| crystal | space group | case | theory | remark | result | experiment |
|---|---|---|---|---|---|---|
| Ag4Zn3 | I4/mmm | - | PBEsol | - | V/N 15 A^3/atom | - |
| HfZr3CN2 | #44 | - | PET-OMAD-S (machine-learned potential) | - | GH 114.8 GPa; aggregate Young's modulus Y (VRH) 287.6 GPa; Poisson's ratio νH in the Hill approximation 0.253; polycrystalline longitudinal elastic wave velocity vl 6.380 km/s; speed of sound (shear waves, polycrystal) 3.671 km/s; Debye temperature (elastic) 507.2 K | - |
| Mn3B4 | #71 | - | SevenNet-0 (machine-learned potential) | - | V/N 8 A^3/atom | volume = 8.24 Å³/atom (diffraction) |
| NaGaGeSe4 | #82 | - | MACE-MPA-0 (machine-learned potential) | without LO-TO splitting | maximum zone-center phonon frequency (no LO-TO splitting) 252 cm-1 | - |
| β-dichromium nitride | #162 | - | PBEsol+DMFT | - | largest screened d-shell local moment in the paramagnetic phase 0.479 Bohr magnetons; maximum equal-time d-shell moment 2.061 Bohr magnetons; quasiparticle mass enhancement 1/Z 1.543 | - |
| YFe2GeP | #107 | +1.2% axial strain in the [110] direction | TPSS | - | density of states N(E) averaged over approximately EF ± 0.2 eV 0.531 states/eV per atom | - |
| PdCrSe4 | P2/m | - | rev-vdW-DF2 | - | magnetic moment 0.4 Bohr magnetons per atom | - |
| yttrium monocarbide | #225 | - | optB88-vdW | - | V/N 16 A^3/atom | - |
| trigonal selenium | - | [0001], [1-100] shear strain component = +0.75% | TASK | - | calculated lowest direct bandgap 2.151 eV | unstrained Se (P3221): smallest direct gap = 1.95 eV (at an unstated temperature) |
| NaVCoP2 | #119 | - | PBEsol+DMFT | - | calculated band gap Eg 0.0 eV | - |
| FeSn4 | #124 | ε_biax = +0.5% in the (001) plane | PBEsol+DMFT | - | largest screened d-shell local moment in the paramagnetic phase 0.464 Bohr magnetons; maximum equal-time d-shell moment 1.770 Bohr magnetons; quasiparticle mass enhancement 1/Z 1.441 | - |
| copper aluminum sulfide | #160 | - | PBEsol | - | V/N 18 A^3/atom | CuAlS2 (I-42d): volume = 18.38 Å³/atom (diffraction) |
| Ba2InO3Br | #129 | - | MACE-MPA-0 (machine-learned potential) | - | formation energy per atom -2.3 eV atom⁻¹ | - |
| MgScAlTe4 | #82 | - | r²SCAN | - | K0 25 GPa | - |
| Hf6ScGaN | #216 | - | LAK | doubtful: it includes the strain energy of another functional's geometry | formation energy per atom -0.4 eV atom⁻¹ | - |
| C4H5F3O3 | #2 | pressurized to 6 GPa | N12-SX | - | calculated band gap Eg 6.7 eV | - |
| Ge4H11NO2Te | #31 | - | HSE06+BSE | - | binding energy of the lowest zero-momentum exciton 1.295 eV; first bright exciton energy EX 2.804 eV | - |
| Ca3SnF2 | Cmcm | - | LDA | - | calculated lowest direct bandgap 0.965 eV | - |
| PbGeAs2 | #122 | pressurized to 3 GPa | PET-OMAD-S (machine-learned potential) | doubtful: it relaxed to a cell whose proportions differ from the given one's by over 8% | V/N 23 A^3/atom | - |
| ZnSc2GeN4 | #121 | in the ZnIn2GeN4 lattice | MACE-MPA-0+D3(BJ) (machine-learned potential) | - | elastic modulus C44 42.33 GPa; Poisson's ratio νH in the Hill approximation 0.328; polycrystalline longitudinal elastic wave velocity vl 6.128 km/s; speed of sound (shear waves, polycrystal) 3.101 km/s; Debye temperature (elastic) 435.3 K | - |
| CdS | P3m1 | - | HSE06 | - | calculated band gap Eg 2.2 eV | CdS (P63mc): band gap = 2.42 eV (bulk) |
| Pd3Ni3GeSi5 | #99 | -2.4% axial strain in the [110] direction | HSE06 | - | calculated band gap Eg 0.0 eV | - |
| PtCuGaAl | #216 | - | r²SCAN | - | formation energy per atom -0.5 eV atom⁻¹ | - |
| spinel CuRh2Se4 | - | - | r²SCAN | - | a-axis length 10.31 Å; density 7.098 g/cm³; average nearest-neighbor distance 2.420 Å | a = 10.264 Å (cubic spinel, 300 K, powder XRD) |